- RhMnHf2 (space group P4/mmm), neutral Rh-on-Mn antisite (Rh_Mn), relative to the pure elements, supercell of 32 atoms: PET-OMat-S (machine-learned potential) ΔEf -1.07 eV
- Zr2AsN (space group P4/mmm), (110) surface, 7.6 Å film: DFT (r2SCAN) work function 3.45 eV
- FeNi5Ga2 (space group I4/mmm), (100) surface, 5.5 Å film: hybrid DFT (HSE06) magnetic moment 0.72 μB/atom
- In2Sc6N (111) (space group Fm-3m), 20.6 Å thick layer: r2SCAN+SOC work function 3.91 eV
- SnSi6C (010) (space group Cm), 3.6 Å thick layer: DFT (r2SCAN) ionization potential (IP) 4.91 eV
- Zr2Hf (10-10) (space group P6/mmm), 12.9 Å thick layer: HISS work function 3.17 eV
- RbLaMo2O8 (space group P4/nnc), neutral O vacancy, 24-atom cell, from the pure elements: DFT-LDA (remark: doubtful: it includes the strain energy of another functional's geometry) ΔEf 5.40 eV
- hexagonal LiO, Fe replacing Li (Fe_Li) (site 1 of 2), 1 out of 36: hybrid DFT (HSE06) calculated largest energy gap near the Fermi level 1.589 eV, calculated HOMO-LUMO gap 0.534 eV, total magnetization of the cell 1 μ_B, max. atomic spin moment ms 0.637 μ_B [lab value: undoped LiO (P63/mmc): optical gap 3.0 eV (powder, 295 K, UV/Vis diffuse reflectance)]